tetragonal HgLaPO in #129
functional: DD-RSH-CAM
calculated Eg^dir: 1.171 eV

rhombohedral zinc metasilicate in #161
functional: r2SCANh
calculated Eg^dir: 5.618 eV

GaAl2As3 in C2221, on the lattice of GaAl2P3
functional: r2SCAN
calculated Eg^dir: 1.589 eV

cubic calcium indate in #227, -2.4% biaxial strain in the (001) plane
functional: DD-RSH-CAM
calculated Eg^dir: 4.993 eV
lab value: unstrained CaIn2O4 (orthorhombic, Pnma): band gap = 3.88 eV (powder, diffuse reflectance)